Compound & Symmetry & System & Theory & Remark & Average volume per atom [Å3/atom] & experiment \\
\hline
ordered HfSn$_{0.25}$Ge$_{0.25}$Si$_{0.5}$O$_4$ & P-4m2 & -1.6% uniaxial strain parallel to [001] & MACE-MPA-0 (machine-learned potential) & - & 12 & - \\
Mg$_3$Cu$_3$As$_4$ & P-43m & +1% isotropic strain within the (001) plane & PBE & - & 21 & - \\
Zr$_4$PdPt$_3$Si$_4$ & Pm & - & SevenNet-l3i5 (machine-learned potential) & - & 17 & - \\
Mn$_3$Fe$_2$Ni$_5$ & P4/mmm & +1.5% isotropic strain within the (001) plane & MEAM (force field) & - & 12 & - \\
TiNb3Li4 & Im-3m & - & MACE-MPA-0 (machine-learned potential) & - & 15 & - \\
ZrTiSe4 & I-4m2 & - & PET-OMat-S (machine-learned potential) & - & 25 & ZrTiSe4 (P2/m): volume 23.13 Å³/atom (diffraction) \\
Ag3CuNi2Sn2 & P-4m2 & - & SevenNet-l3i5 (machine-learned potential) & doubtful: it relaxed to a cell whose proportions differ from the given one's by over 8% & 16 & - \\
wurtzite ZnTe & P63mc & - & PBEsol & - & 28 & volume 27.59 Å³/atom (diffraction) \\
CoPd & R-3m & -0.75% biaxial strain in the (10-10) plane & PBE & - & 13 & - \\
Ag$_5$In$_3$Sb$_4$ & Pmm2 & - & PBEsol & - & 23 & - \\
ordered AlTe$_{0.5}$Se$_{0.5}$ & R3m & - & PET-OMat-S+D3(BJ) (machine-learned potential) & - & 27 & - \\
CoFe$_2$O$_4$ & Fd-3m & - & r2SCAN & doubtful & 11 & - \\
TiLaO$_3$ & R-3 & - & PBE & - & 14 & TiLaO3 (Pm-3m): volume 12.05 Å³/atom (diffraction) \\
LiTaS$_3$ & R3c & - & PET-OMAD-S+D3(BJ) (machine-learned potential) & - & 18 & - \\
FeCoNi & Imm2 & +3% uniaxial strain parallel to [010] & MEAM (force field) & - & 11 & - \\
InGaO3 & P63/mmc & - & PBE & - & 12 & volume 11.42 Å³/atom (diffraction) \\
VB2 & P63/mmc & at 8 GPa & PET-OMat-S (machine-learned potential) & - & 8 & VB2 (P6/mmm) at ambient pressure: volume 7.82 Å³/atom (diffraction) \\
ordered Sc$_{0.5}$Al$_{0.5}$N & Cm & -3% uniaxial strain parallel to [001] & PBE & - & 12 & - \\
GdScTe$_2$ & R-3m & +0.8% uniaxial strain parallel to [1-100] & PET-OMat-S (machine-learned potential) & - & 28 & - \\
Fe3NiB2 & Fmm2 & -2% uniaxial strain along [001] & PBEsol & - & 9 & - \\
ordered CuIn$_{0.5}$Ga$_{0.5}$O$_2$ & P-3m1 & +2.4% isotropic strain within the (0001) plane & PBEsol & - & 13 & - \\
Ni2InBi & P4mm & at 12 GPa & PBEsol & - & 16 & - \\
AsTaF$_8$ & Cmmm & - & PBE+D3(BJ) & - & 15 & - \\
ordered W$_{0.5}$Mo$_{0.5}$Al$_5$ & P312 & - & PBEsol & - & 15 & - \\